First-principles data

DFT (LDA) run on SnPbS₂, (110)-oriented slab, about 12 Å thick ({100} on the underlying cubic axes), with Mg for the outermost Pb finished: ionization energy = 4.5 eV
MACE-MPA-0 (machine-learned potential) run on tetragonal CaMnSi (P4/nmm), (100) facet, 5.8 Å film finished: surface energy γ = 1.1 J m⁻²
PET-OMAD-S (machine-learned potential) run on tetragonal SrPd₂As₂ (I4/mmm), germanium replacing arsenic, 1 in 10 finished: substitution energy = 0.0 eV
DFT-PBE run on tetragonal CsMn₂P₂ (I4/mmm) finished: electronic density of states near the Fermi level (within about 0.4 eV) = 0.681 states/eV per atom, spin polarisation of the electronic states near the Fermi level = -62.02 %, largest single-site spin moment (m_max) = 1.867 μ_B [experiment: ordered moment 2.94 μB (for Mn, 3.5 K, neutron powder diffraction)]
PBE+D3(BJ) run on rhombohedral MoSSe (R3m), chlorine replacing sulfur, under -3% of biaxial strain in the (0001) plane (on the ordered crystal's own axes), 25% Cl finished: calculated widest gap in the density of states around EF = 0.820 eV, calculated E_gap (HOMO-LUMO) = 0.000 eV [experiment: MoSSe (P3m1): optical gap 1.68 eV (film, 1 layer, photoluminescence)]
rev-vdW-DF2 run on TiMoTe4 (P-6m2), I substituting for Te (next to 3 Mo), 1 in 16 finished: electronic density of states near the Fermi level (within about 0.4 eV) = 0.461 states/eV per atom
DFT (LDA) run on MgZnO2 (R-3m), neutral O vacancy, 28-atom cell, from the pure elements finished: E_form = 5.8 eV
r²SCAN+D3(BJ) run on ScYSi2O7 (C2), neutral Li interstitial, 33-atom cell finished: total magnetization of the cell = 1 μ_B, largest single-site spin moment (m_max) = 0.357 μ_B
PET-MAD-S 1.6 (machine-learned potential) run on trigonal ordered Cd₀.₅Hg₀.₅S₀.₅Se₀.₅ (P3m1) finished: mean atomic volume = 28 Å3/atom
PET-OMat-S (machine-learned potential) run on rock-salt yttrium monosulfide (Fm-3m), neutral vacancy on the sulfur sublattice, 32-atom cell, Y-rich finished: E_form = 0.0 eV
HSE03 run on monoclinic ordered Sn₀.₅Ge₀.₅O₂ (P2₁/c), (010) facet, 9.3 Å film finished: conduction band minimum below the vacuum level = 6.1 eV
MACE-MPA-0 (machine-learned potential) run on rhombohedral ordered HgS₀.₅Te₀.₅ (R3m), antimony replacing sulfur, 1 in 7 finished: substitution energy = 0.5 eV
DFT-PBE run on rhombohedral TiBi₂AlO₆ (R-3), (11-20) facet, 11.1 Å film finished: ionization energy = 4.8 eV
PET-OMat-S (machine-learned potential) run on monoclinic Na₂Li₂ScNbN₄ (Pm) finished: mean atomic volume = 12 Å3/atom
PBE+D3(BJ) run on trigonal HfSeTe (P3m1), 2D sheet, 3 layers finished: nearest-neighbor distance averaged over all atoms = 2.737 Å, geometric thickness (center to center of the outermost atoms) = 16.15 Å, average layer spacing d_avg = 6.383 Å
DFT-PBEsol run on chalcopyrite cadmium germanium arsenide finished: second-order elastic constant C44 = 38.50 GPa, Poisson's ratio (Voigt–Reuss–Hill average) = 0.297, vL (polycrystal) = 4.251 km s⁻¹, aggregate shear-wave velocity VS = 2.283 km s⁻¹, Debye temperature from elastic wave velocities = 259.6 K [experiment: C44 43.2 GPa (single crystal), Poisson's ratio 0.32, longitudinal speed of sound 3.78 km/s, Debye temperature 240.9 K (chalcopyrite, calorimetric, extrapolated to 0 K)]